First-principles data

Formula, Symmetry, lab value, Functional, Average volume per atom [Å3/atom]
CO₂, I-42d, "CO2 (Pa-3): volume = 14.82 Å³/atom (150 K, diffraction)", DFT (r2SCAN), 8
NbGe, P2₁3, -, DFT (r2SCAN), 17
Mn₂IrB₂, Cmmm, -, DFT (r2SCAN), 10
RbTlCa2Re2O10, P4/nmm, -, DFT (r2SCAN), 19
B₂O₃, Cmcm, B2O3 (P3121): volume = 9.05 Å³/atom (diffraction), DFT (r2SCAN), 10
Ca₂Pd₂Ge₃, Cmcm, -, DFT (r2SCAN), 20
Ca₉Ge₂S₈, Cm, -, DFT (r2SCAN), 24
La2Ta12O33, Cmmm, -, DFT (r2SCAN), 14